First-principles data

- ZrHf3SSe7 [#8]: PBE+D3(BJ) volume per atom 24.0 A^3/atom
- 2H-indium monoarsenide: PBEsol volume per atom 28.2 A^3/atom [expt.: InAs (F-43m): volume 27.79 Å³/atom (diffraction)]
- SnGeO4 [#65]: PET-OMat-S+D3(BJ) (machine-learned potential) volume per atom 11.0 A^3/atom
- CdHgS2 [R3m]: Stillinger-Weber (force field) volume per atom 25.0 A^3/atom
- AgTiHf [#107]: PET-OMat-S (machine-learned potential) volume per atom 19.1 A^3/atom
- InTi3O6 [#146]: PBEsol volume per atom 10.9 A^3/atom
- Cd10SeSTe8 [#6]: Stillinger-Weber (force field) volume per atom 32.3 A^3/atom
- Ir3Ru [#221]: PBE volume per atom 14.3 A^3/atom
- MoSi2-type Au2Al [I4/mmm]: vdW-DF-cx volume per atom 16.5 A^3/atom
- zirconium disulphide [#164]: LDA volume per atom 21.1 A^3/atom
- IrRuO4 [#113]: MACE-MPA-0 (machine-learned potential) volume per atom 11.0 A^3/atom
- ZnMgSe2 [#156]: LDA volume per atom 23.4 A^3/atom